formula	space group	case	functional	remark	result	measured
monoclinic Hf2ZrTaS8	#8	Se-on-S substitution (site 6 of 8), 1 out of 16	r2SCAN+rVV10	-	D(E) averaged from about 0.4 eV below to about 0.4 eV above EF 0.275 states/eV per atom	-
monoclinic CaH2PbO2Br2	#8	-	MACE-MPA-0 (machine-learned potential)	without LO-TO splitting	maximum zone-center phonon frequency (no LO-TO splitting) 3641 cm⁻¹	-
hexagonal Ba5Al5Sn	#187	Hg-on-Al substitution (4-fold site), 1 out of 20	DFT (PBEsol)	-	ΔE_sub -0.25 eV	-
rhombohedral Ti5Pt5Ge3Si2	#160	Hf-on-Ti substitution (site 5 of 5), 20% Hf substitution	hybrid DFT (HSE06)	-	a-axis lattice constant 4.199 angstrom; c-axis length 51.49 angstrom; average distance from the dopant site to its 4 nearest neighbors 2.633 angstrom; ΔV/V (per-atom volumes) 2.239 %	-
SrZn3	R-3m	-	DFT (r2SCAN)	-	calculated energy band gap 0.00 eV	-
rhombohedral MgCdTe2	#160	Bi-on-Mg substitution (site 1 of 2), 1 out of 8	r2SCAN+D3(BJ)	-	total spin moment ms of the cell 1 Bohr magnetons; largest local magnetic moment (spin contribution) 0.419 Bohr magnetons	-
monoclinic Mg2C3	#12	Cd-on-Mg substitution, 1 out of 24	HISS	doubtful: the cell isn't fully relaxed	calculated width of the largest electronic gap close to EF 2.693 eV; calculated E_LUMO − E_HOMO 2.693 eV	-
Mg2Zn2S3Te	P3m1	neutral Zn interstitial, 32-atom cell, from the pure elements	DFT (PBEsol)	-	formation energy E_f 1.89 eV	-
M-type GdTaO4	#15	Lu-on-Ta substitution, 1 out of 4	DFT (PBEsol)	-	a-axis lattice constant 7.102 angstrom; unit-cell edge length b 10.93 angstrom; c-axis length 5.168 angstrom; average distance from the dopant site to its 4 nearest neighbors 2.130 angstrom; ΔV/V (per-atom volumes) 1.103 %	-
NbS2	-	Se-on-S substitution in a sheet, 1 out of 24	r2SCAN+SOC	-	D(E) averaged from about 0.4 eV below to about 0.4 eV above EF 0.277 states/eV per atom	-
MgLaPdSi2	I-4m2	neutral H interstitial, 25-atom cell	BEEF-vdW	-	D(E) averaged from about 0.4 eV below to about 0.4 eV above EF 0.269 states/eV per atom	-
rhombohedral TiGaF6	#148	-	MVS	-	largest local magnetic moment (spin contribution) 0.904 Bohr magnetons	-
triclinic FePdNi3	#2	-	DFT (r2SCAN)	-	net magnetization 1.12 μB/atom	-
ζ′-Au5Sn	-	-	vdW-DF3-opt2	-	average volume per atom 18.4 A^3/atom	volume = 17.88 Å³/atom (diffraction)
hexagonal SrCo2Al9	#191	Ni-on-Co substitution, 1 out of 4	r2SCAN+rVV10	-	D(E) averaged from about 0.4 eV below to about 0.4 eV above EF 0.197 states/eV per atom	-
kagome-staircase Ni3V2O8	-	In-on-Ni substitution (site 2 of 2), 1 out of 6	r2SCAN+rVV10	-	total spin moment ms of the cell 9 Bohr magnetons; largest local magnetic moment (spin contribution) 1.600 Bohr magnetons	-
orthorhombic CdHgAsBr	#51	free-standing 2D crystal, 2 layers thick	r2SCAN+D3(BJ)	-	ionization energy 5.83 eV	-
CsCuSe	Cmcm	-	PET-MAD-S 1.6 (machine-learned potential)	-	lowest ω_opt(Γ) (< 0 if imaginary) 23.75 cm⁻¹	-
tetragonal Ti2RuNi2Al5(110) surface	#123	8.2 Å thick	hybrid DFT (HSE06)	-	E_vac − EF 4.45 eV	-
Ti3AlC2	P63/mmc	Sn substituting for Ti (3-fold site), 1 in 24	DFT (PBEsol)	-	ΔE_sub 3.72 eV	-
hexagonal Ta2WMoP4	#187	neutral H interstitial defect, 32 atoms per supercell	OFR2	-	D(E) averaged from about 0.4 eV below to about 0.4 eV above EF 0.423 states/eV per atom	-
tetragonal Ba3Y2O6(101) surface	#139	4.3 Å thick	hybrid DFT (HSE06)	-	calculated energy band gap 3.49 eV	-
tetragonal Rh4Zn3Sb	#139	Pb-on-Sb substitution, 1 out of 4	MS1	-	D(E) averaged from about 0.4 eV below to about 0.4 eV above EF 0.260 states/eV per atom	-
AlB2-type TaB2	-	Ti-on-Ta substitution, 1 out of 8	TM	-	D(E) averaged from about 0.4 eV below to about 0.4 eV above EF 0.303 states/eV per atom	-